P2Se6Sn2 (P21/c)
functional: BEEF-vdW
a: 7.021 Å
cell length b: 7.910 Å
c lattice constant: 12.179 Å
lattice angle β: 124.00 °
expt.: a = 6.81, b = 7.679, c = 11.706 Å (diffraction structure determination, on the paper's own axes)

alpha-AlC2Ti3
functional: vdW-DF3-opt2
remark: the same as without the splitting, since it is a metal in vdW-DF3-opt2
maximum phonon frequency at Γ with the non-analytical term correction: 665 cm⁻¹

rhombohedral Sb2Te3 (R-3m)
functional: DFT (r2SCAN)
remark: of the electrons alone, at long wavelengths
n: 5.52
optical anisotropy Δn: 1.92
expt.: refractive index = 9 (trigonal)

AgCd2GaS4 (Pmn21)
functional: HSEsol
cell volume per atom: 23 Å³/atom
expt.: volume = 23.30 Å³/atom (293 K, diffraction)

alpha-B3BiO6
functional: DFT (r2SCAN)
calculated smallest direct band-gap energy Eg,dir: 4.93 eV

Ru3Sn7 (Im-3m)
functional: B3LYP
a: 9.517 Å
expt.: a = 9.353 Å (293 K, diffraction)

A15 GaV3
functional: SCAN
a: 4.798 Å
expt.: a = 4.818 Å

Bi2MoO6 (P21/c)
functional: r2SCAN+D4
ΔEf: -1.8 eV/atom